We ran LDA on rhombohedral barium titanate [No. 160] and found that its average volume per atom is 12 Å^3/atom. In experiments on BaTiO3 (R3m), the volume is 12.83 Å³/atom (diffraction).

We ran HSE06 on In$_{5}$AlP$_{2}$As$_{4}$ [No. 146] and found that its average volume per atom is 26 Å^3/atom.

When Ti$_{6}$PdSn [No. 200] is calculated with r2SCAN+SOC, the average volume per atom is 17 Å^3/atom.

When strontium selenate [No. 88] (under biaxial strain of -2.25% in the (001) plane) is calculated with PBEsol, the average volume per atom is 13 Å^3/atom. Experiment gives unstrained SrSeO4 (P21/c) a volume of 14.52 Å³/atom (diffraction).